| crystal | space group | experimental value | method | remark | formation energy [eV/atom] |
|---|---|---|---|---|---|
| Ti2W3C5 (titanium tungsten carbide) | #38 | - | HSE06 | doubtful: it includes the strain energy of another functional's geometry | -0.10 |
| lithium monosilicide | #156 | LiSi (I41/a): formation enthalpy = -36.61 kJ/mol (powder, 298 K) | LDA | - | -0.12 |
| TiAl | Pmma | TiAl (P4/mmm): formation enthalpy = -75 kJ/mol (298 K) | optB88-vdW | - | -0.38 |
| Cd5ZnS3Se3 | R3 | - | LDA | doubtful: it includes the strain energy of another functional's geometry | -0.61 |
| NbWMo2Si8 (niobium tungsten molybdenum silicide) | #47 | - | r2SCAN+SOC | - | -0.41 |
| Ca3Cu2Zn2P4 | P-3m1 | - | PET-OMat-S (machine-learned potential) | - | -0.80 |
| D03 Fe3Ga | - | - | LDA | - | -0.13 |
| Sc2MnNi2Sn | P-3m1 | - | LDA | doubtful: it includes the strain energy of another functional's geometry | -0.29 |
| Ti4Al3Ag intermetallic | #139 | - | PBEsol | - | -0.32 |
| Cu2CdSnTe2S2 | Fmm2 | - | vdW-DF2 | - | -0.35 |
| W2Nb2Si7Ge | #107 | - | PET-MAD-S 1.6 (machine-learned potential) | - | -0.34 |
| Mg3Zn3Te5Se | #8 | - | HSE06 | doubtful: it includes the strain energy of another functional's geometry | -0.74 |
| CaMgSe2 (calcium magnesium selenide) | #166 | - | RPA@r2SCAN | - | -1.89 |
| MgZn3Si4As8 | P1 | - | PET-MAD-S 1.6 (machine-learned potential) | - | -0.30 |
| La3Hf2ScGa6 intermetallic | #65 | - | PET-MAD-S 1.6 (machine-learned potential) | - | -0.51 |
| Sc4In3GaO12 | P-1 | - | r²SCAN | - | -2.76 |
| Al3PAsSb | #8 | - | r2SCAN+rVV10 | doubtful: it includes the strain energy of another functional's geometry | -0.48 |
| ScAuZn2 intermetallic | #225 | - | optB86b-vdW | doubtful: it includes the strain energy of another functional's geometry | -0.48 |
| Ti2Sn3C5 (titanium tin carbide) | #156 | - | PET-MAD-S 1.6 (machine-learned potential) | - | 0.28 |
| half-Heusler TiIrAs | F-43m | - | r²SCAN | - | -0.99 |
| LuBiO4 (lutetium bismuth oxide) | #13 | - | HSE06 | doubtful | -1.98 |
| LuLaO2 | R-3m | - | SevenNet-l3i5 (machine-learned potential) | - | -2.93 |
| SrCaAuZn intermetallic | #38 | - | HSE06 | doubtful: it includes the strain energy of another functional's geometry | -0.46 |
| Ba2Au intermetallic | #139 | - | r2SCAN+SOC | doubtful: it includes the strain energy of another functional's geometry | -0.55 |